Simulation summary

formula & space group & method & remark & result & experiment \\
\hline
AlIn$_{4}$Fe$_{6}$MnO$_{18}$ & P1, #1 & r2SCAN+U+rVV10 & - & D$_{calc}$ 5.97 g/cm^3; formation energy with respect to competing phases 61 meV atom⁻¹ & - \\
LiTcO4 & P21/c & r²SCAN & - & theoretical energy band gap 3.64 eV & - \\
Mn$_{2}$CaGeN$_{4}$ & Cmcm, #63 & r²SCAN & - & total magnetic moment per atom 0.00 μB per atom & - \\
Sr3ZrSe5 & C2/m & r²SCAN & - & total magnetic moment per atom 0.00 μB per atom & - \\
Tl2PbIn2Te3 & I4cm & r2SCAN+rVV10 & - & formation energy -0.34 eV atom⁻¹ & - \\
Nb$_{3}$S$_{4}$ & P6$_{3}$/m, #176 & r2SCAN+rVV10 & - & V/N 19.3 Å³ per atom & - \\
Ge1 Mn1 O6 Ti1 & Pmn2$_{1}$ & r2SCAN+U & - & maximum local magnetic moment 2.57 μB; saturation magnetic polarisation J$_{s}$ 0.00 T; energy gain of the FM state over the most stable alternative spin configuration -13 meV per magnetic atom & - \\
NbRbO$_{3}$ & P4mm, #99 & G0W0 with the Bethe-Salpeter equation (from r2SCAN) & estimated for the indirect exciton, with the direct one at 3.85 eV & theoretical G0W0+BSE optical gap 2.83 eV & - \\
Mo$_{6}$InO$_{6}$ & P$\bar{3}$1m, #162 & r²SCAN & - & total magnetic moment per atom 0.00 μB per atom & - \\
AlMoO$_{7}$P & P$\bar{1}$, #2 & r2SCAN+rVV10 & - & formation energy -2.55 eV atom⁻¹ & - \\
KTcO$_{5}$As & Pna2$_{1}$, #33 & HSE & - & theoretical energy band gap 2.59 eV & - \\
TiNdTe$_{3}$ & Cmcm, #63 & HSE06+D3 & 4f moments left out; the magnetic order is undecided & total magnetic moment per atom 0.00 μB per atom & - \\
AlNaSi$_{5}$ & Cmc2$_{1}$, #36 & LAK & - & formation energy 0.04 eV atom⁻¹ & - \\
PtBiS$_{3}$ & C2/m, #12 & r2SCAN+rVV10 & - & V/N 23.8 Å³ per atom & - \\
TcClF$_{3}$ & P2$_{1}$, #4 & r2SCAN+rVV10 & - & total magnetic moment per atom 0.00 μB per atom & - \\
MoNbO$_{3}$BrF$_{4}$ & P$\bar{1}$, #2 & HSE & - & theoretical energy band gap 2.91 eV & - \\
La3Co4Ni11 & Cmmm & r²SCAN & - & modulus of rigidity (G) 53 GPa; E-modulus 141 GPa & - \\
HfMg$_{4}$N$_{4}$ & Pnnm, #58 & r²SCAN & - & D$_{calc}$ 4.68 g/cm^3; formation energy with respect to competing phases 66 meV atom⁻¹; E$_{coh}$ per atom 4.79 eV atom⁻¹ & - \\
Gd1 O4 Zr1 & P-1 & r²SCAN & the magnetic order is undecided & total magnetic moment per atom 0.00 μB per atom & - \\
ordered Ba$_{0.5}$Ca$_{0.5}$Cl$_{2}$F$_{8}$ & P422, #89 & r2SCAN+rVV10 & - & total magnetic moment per atom 0.00 μB per atom & - \\
(100) VSI surface & Pnma, #62 & r2SCAN+rVV10 & - & ionisation energy 5.44 eV & - \\
GaTi3N2 & P63/mmc & r²SCAN & - & D$_{calc}$ 5.68 g/cm^3; formation energy with respect to competing phases 21 meV atom⁻¹; E$_{coh}$ per atom 5.93 eV atom⁻¹; DOS at E$_{F}$ 0.58 per eV per atom & - \\
Ga$_{3}$FeO$_{6}$ & P$\bar{6}$m2, #187 & r2SCAN+rVV10 & - & theoretical energy band gap 1.34 eV & Ga1.5Fe0.5O3 (alloy, C2/m): band gap 2.78 eV (film, doped, optical transmission) \\
(10$\bar{1}$2) RuCo surface & P6$_{3}$/mmc, #194 & r²SCAN & - & work function 4.64 eV & - \\
FeMnAs$_{2}$ & Pmn2$_{1}$, #31 & r²SCAN & - & formation energy -0.23 eV atom⁻¹ & - \\
NbCu$_{5}$O$_{4}$ & P$\bar{1}$, #2 & r²SCAN & - & D$_{calc}$ 6.11 g/cm^3; formation energy with respect to competing phases 66 meV atom⁻¹; E$_{coh}$ per atom 4.90 eV atom⁻¹; DOS at E$_{F}$ 0.09 per eV per atom & - \\
InMo$_{2}$Ti & I4/mmm, #139 & r²SCAN & the magnetic order is undecided & total magnetic moment per atom 0.12 μB per atom & - \\
BeNi$_{3}$Fe$_{5}$Ti$_{3}$Sc$_{12}$ & R3m, #160 & r²SCAN & - & D$_{calc}$ 4.54 g/cm^3; E$_{coh}$ per atom 4.48 eV atom⁻¹; DOS at E$_{F}$ 0.801 per eV per atom & - \\
Cs2AuBi & Cmme & r²SCAN & - & formation energy -0.53 eV atom⁻¹ & - \\
CrYSbO$_{6}$ & Cc, #9 & r2SCAN+U & - & compression modulus 161 GPa & - \\
(210) SnCa$_{2}$S$_{4}$ surface & Fd$\bar{3}$m, #227 & r2SCAN+rVV10 & - & γ$_{surf}$ 0.70 J/m^2 & - \\
CoGe$_{7}$ & P$\bar{4}$3m, #215 & r²SCAN & - & D$_{calc}$ 5.36 g/cm^3; formation energy with respect to competing phases 236 meV atom⁻¹; E$_{coh}$ per atom 3.77 eV atom⁻¹; DOS at E$_{F}$ 0.15 per eV per atom & - \\